When WTaS4 in P-3m1 is calculated with PBE+D3(BJ), the a is 3.228 angstrom and the unit cell dimension c is 24.10 angstrom.
We ran DFT (r2SCAN) on YInSc2Al2N6 in C2 and found that its directionally averaged hole effective mass (harmonic mean) is 0.470 mₑ.
We ran HSE03 on a sheet of InGaTe2 in P63mc (2 layers) (remark: doubtful) and found that its CBM depth below vacuum is 3.9 eV.
When TiTaSi4 in C2/m is calculated with MACE-MPA-0 (machine-learned potential), the volume is 14 Å³ per atom.
When Rh3Co4Ru5 in C2 is calculated with SevenNet-0 (machine-learned potential), the bulk modulus is 222 GPa.
We ran DFT (PBEsol) on a (001) slab of diamond cubic Si in Fd-3m (10.9 Å thick hydrogen-passivated film) and found that its CBM depth below vacuum is 3.9 eV.
When a (0001) slab of hcp Zn in P63/mmc (7.2 Å slab) is calculated with DFT (PBEsol), the E_vac − EF is 4.5 eV. When it is measured, the work function is 4.26 eV ((0001) face, photoelectric).
We ran PET-MAD-S 1.6 (machine-learned potential) on a (110) slab of SrC2-I (8.7 Å slab) and found that its surface energy σ is 0.4 J m⁻².
When an As_S center in a sheet of PtSSe (x_As = 8.33%) is calculated with DFT (PBEsol), the density of states within about 0.4 eV of the Fermi energy is 0.299 states/eV per atom.
We ran MACE-MPA-0 (machine-learned potential) on a (001) slab of β-TaNO (10.3 Å slab) and found that its surface energy σ is 1.4 J m⁻².
When a Hg_In center in InGaScSb3 in I4mm (site fraction 1/5) is calculated with DFT (PBE), the substitution energy is 0.4 eV.
We ran DFT (r2SCAN) on a (110) slab of IrRhAl2 in P4/mmm (6.3 Å slab) and found that its surface energy σ is 2.1 J m⁻².
We ran hybrid DFT (HSE06) on GeSc2SeTe3 in Imm2 and found that its calculated minimum direct energy gap is 0.906 eV.
When the (110) surface of SnSSe in Imma (8.0 Å film) is calculated with DFT (r2SCAN), the VBM depth below vacuum is 6.0 eV.
We ran DFT (PBE) on an Y_La center in CaCu5-type LaNi5 (x_Y = 16.7%) and found that its density of states within about 0.4 eV of the Fermi energy is 1.112 states/eV per atom, its spin polarization near the Fermi level is -33.10 %, its cell spin magnetic moment is 8.499 μ_B and its largest atomic spin magnetic moment is 0.351 μ_B.
We ran DFT (r2SCAN) on a (111) slab of face-centered cubic Ag (18.7 Å slab) and found that its E_vac − EF is 4.4 eV. Experimentally, the (111) surface of Ag (Fm-3m) has a work function of 4.5 eV (single crystal, (111) face, 298 K, UPS secondary electron cutoff).
We ran DFT (r2SCAN) on a (11-20) slab of NiCuAl3 in P-3m1 (6.1 Å slab) (remark: doubtful) and found that its density of states within about 0.2 eV of the Fermi energy is 0.429 states/eV per atom.
When a Si_C center in a sheet of C (biaxial ε∥ = +3.2%, doping level 1 in 32) is calculated with DFT (PBEsol), the VBM depth below vacuum is 4.5 eV.
We ran DFT (PBEsol) on a two-dimensional crystal of CrCl3 and found that its CBM depth below vacuum is 4.8 eV.
We ran PBE+D3(BJ) on a two-dimensional crystal of CaNiPI in R3m (thickness 1 layer) (remark: doubtful) and found that its E_vac − EF is 5.4 eV.
We ran PBE+D3(BJ) on a two-dimensional crystal of RuOCl2 in Immm (3 layers thick) and found that its density of states within about 0.2 eV of the Fermi energy is 0.253 states/eV per atom.
When the (010) surface of BaIn2Al2 in Imm2 (7.1 Å film) is calculated with PET-OMAD-S (machine-learned potential), the surface energy σ is 0.6 J m⁻².
We ran hybrid DFT (HSE06) on a two-dimensional crystal of GeSSe in P3m1 (3 layers thick) (remark: doubtful: the step to a band edge, which was taken from another method's bands, may not hold here) and found that its calculated E_gap is 0.4 eV.
When a (100) slab of AgCuIn4 in I422 (13.7 Å slab) is calculated with DFT (r2SCAN), the calculated E_gap is 0.0 eV.
We ran DFT (r2SCAN) on antifluorite Li2Se and found that its volume is 18 Å³ per atom. When it is measured, the volume is 18.05 Å³/atom (diffraction).
When a two-dimensional crystal of ZrTe2 in P-3m1 (thickness 1 layer) is calculated with DFT (LDA), the E_vac − EF is 5.1 eV.
When CrAu3 in Pm-3m is calculated with DFT (PBEsol), the volume is 17 Å³ per atom.
We ran DFT (PBEsol) on Ti2VN3 in I4/mmm and found that its density of states within about 0.2 eV of the Fermi energy is 0.546 states/eV per atom.
We ran DFT (PBE) on the (110) surface of chalcopyrite CuInSe2 in I-42d (8.2 Å film) and found that its CBM depth below vacuum is 4.1 eV. In the lab, CuInSe2 (chalcopyrite, I-42d) shows an electron affinity of 4.6 eV (300 K).
When a (110) thin film of GaSb (slab thickness of about 9 Å) is calculated with RPBE+D3, the VBM depth below vacuum is 4.5 eV.
When a Va_H^0 center in SrH2 in Fm-3m (24-atom supercell) is calculated with PBE+D3 (remark: doubtful), the cell spin magnetic moment is 0.181 μ_B and the largest atomic spin magnetic moment is 0.019 μ_B.
We ran DFT (PBEsol) on a (110) slab of vacancy-ordered double perovskite Cs2SnCl6 (7.3 Å slab) and found that its CBM depth below vacuum is 4.3 eV.